First-principles data

According to r²SCAN+D4, C2H6N10O2 in P-1, no. 2 (under biaxial strain of -1% in the (001) plane) has a cell volume per atom of 8.6 Å³/atom. Measurements on unstrained C2H6N10O2 (P-1) find a volume of 8.73 Å³/atom (153 K, diffraction).
At the MACE-MPA-0 (machine-learned potential) level, Ge1 Ni2 in P4/nmm, no. 129 (under biaxial strain of +1% in the (001) plane) shows a cell volume per atom of 12.6 Å³/atom.
At the r²SCAN level, Ag1 Al3 Au2 In1 in Amm2, no. 38 shows a cell volume per atom of 17.8 Å³/atom.
At the HSE level, infinite-layer LaNiO2 (under uniaxial strain of +1.6% in the [001] direction) shows a cell volume per atom of 13.3 Å³/atom.
At the vdW-DF-C09 level, Al1 Ru6 Ti1 in Pmm2, no. 25 shows a cell volume per atom of 13.8 Å³/atom.
At the SOGGA level, Ge1 Sc1 Si1 in Cmcm, no. 63 shows a cell volume per atom of 17.0 Å³/atom.
At the vdW-DF-cx level, WNb in Cmmm shows a cell volume per atom of 16.6 Å³/atom.
According to DFT-LDA, Co1 Ru7 in Fm-3m, no. 225 (under biaxial strain of +0.8% in the (001) plane) has a cell volume per atom of 12.9 Å³/atom.
According to r²SCAN, Ag1 Ba2 Co1 N1 in P4/mmm, no. 123 has a cell volume per atom of 23.7 Å³/atom.
At the TM level, Mo2CrRuN4 in P-3m1 shows a cell volume per atom of 9.5 Å³/atom.
At the GGA-PBEsol level, Co3 Fe6 Ni2 Pd1 in P4/mmm, no. 123 shows a cell volume per atom of 11.3 Å³/atom.
At the rVV10 level, C10H14FeN4O12 in P-1, no. 2 (pressurized to 8 GPa) (remark: doubtful: two programs disagree under rVV10) shows a cell volume per atom of 7.4 Å³/atom. When C10H14FeN4O12 (P-1) at ambient pressure is measured, the volume is 9.23 Å³/atom (292 K, diffraction).
At the HSE level, Ag3 Ti1 in I4/mmm, no. 139 shows a cell volume per atom of 17.5 Å³/atom.
At the r²SCAN level, Ca1 F6 Re1 in R-3, no. 148 (under uniaxial strain of -2.4% in the [0001] direction) (remark: doubtful: it relaxed to a cell whose proportions differ from the given one's by over 8%) shows a cell volume per atom of 15.8 Å³/atom.
At the vdW-DF-cx level, Fe3 Zn1 in Fm-3m, no. 225 shows a cell volume per atom of 11.6 Å³/atom.
At the GGA-PBEsol level, Ta2IrAl5 in C2/m shows a cell volume per atom of 15.6 Å³/atom.
According to r²SCAN+D3(BJ)-ATM, C6H11NSe5 in P1, no. 1 (pressurized to 4 GPa) has a cell volume per atom of 10.8 Å³/atom.
At the GGA-PBEsol level, ordered Si0.5Ge0.3Sn0.2 in Cm, no. 8 (under uniaxial strain of +0.75% in the [001] direction) shows a cell volume per atom of 23.4 Å³/atom.
According to GGA-PBEsol, Nb1 O9 Pb4 Ta1 in P3c1, no. 158 has a cell volume per atom of 16.0 Å³/atom.
According to HSE, Li2 Mn1 Se4 Si1 in I-42m, no. 121 (under biaxial strain of +0.75% in the (001) plane) has a cell volume per atom of 23.4 Å³/atom.
According to GGA-PBEsol, In2 Lu6 O1 in Fm-3m, no. 225 (under biaxial strain of +2% in the (001) plane) has a cell volume per atom of 22.9 Å³/atom.
At the MACE-MPA-0 (machine-learned potential) level, As1 Pd1 Yb1 in P-62m, no. 189 (pressurized to 4 GPa) shows a cell volume per atom of 18.5 Å³/atom.
At the r²SCAN level, O4 Si1 Zn2 in I-42d, no. 122 shows a cell volume per atom of 11.4 Å³/atom. Experimentally, O4 Si1 Zn2 (R-3) has a volume of 12.52 Å³/atom (diffraction).
At the GGA-PBEsol level, S3 Zr2 in C2/m, no. 12 (under uniaxial strain of -0.75% in the [100] direction) shows a cell volume per atom of 19.6 Å³/atom.
At the HSE level, Co2 Ge4 Ni2 Ti3 Zr1 in Pm, no. 6 (pressurized to 3 GPa) shows a cell volume per atom of 13.8 Å³/atom.
According to BEEF-vdW, L12 CoPt3 has a cell volume per atom of 14.9 Å³/atom. Experimentally, it has a volume of 14.06 Å³/atom (diffraction).
According to GGA-PBEsol, Cr1 O4 Pd1 in Cmmm, no. 65 (uud spin arrangement) has a cell volume per atom of 9.9 Å³/atom.
At the r²SCAN level, paramelaconite (Cu4O3) shows a cell volume per atom of 11.8 Å³/atom. In experiments on it, the volume is 12.09 Å³/atom (diffraction).
At the r²SCAN level, Ag10 S1 Se1 Te4 in C2, no. 5 (pressurized to 1.5 GPa) shows a cell volume per atom of 24.7 Å³/atom.
At the r²SCAN+D4 level, C22H14N2O2S in C2/c, no. 15 (under biaxial strain of -0.8% in the (100) plane) shows a cell volume per atom of 10.2 Å³/atom. In experiments on unstrained C22H14N2O2S (C2/c), the volume is 10.67 Å³/atom (293 K, diffraction).
According to GFN1-xTB (tight binding), Ni1 S6 Ti3 in R-3, no. 148 (remark: doubtful: it relaxed to a cell whose proportions differ from the given one's by over 8%) has a cell volume per atom of 17.1 Å³/atom. Experimentally, Ni1 S6 Ti3 (R-3) has a volume of 16.95 Å³/atom (diffraction).
At the rev-vdW-DF2 level, Pb1 Se1 Sn1 Te1 in P63mc, no. 186 shows a cell volume per atom of 38.0 Å³/atom.